Simulation summary

crystal & space group & case & theory & result & measured \\
\hline
alpha-GeTe & R3m & +1% biaxial strain in the (11-20) plane & DFT (LDA) & wavenumber of the lowest-lying optical phonon at the Brillouin zone centre (negative if imaginary) 72.91 1/cm & - \\
L12 PtPd$_{3}$ & Pm-3m, #221 & - & DFT-PBEsol & B$_{0}$ 229 GPa & - \\
AlSb & - & shear strain of +1.8% between the [001] and [110] directions & DFT-PBE & calculated E$_{gap}$ 1.05 eV & unstrained AlSb (F-43m): band gap 1.65 eV (300 K) \\
AlAs & - & - & PET-OMat-S (machine-learned potential) & V/N 23.6 Å3/atom & volume 22.67 Å³/atom (diffraction) \\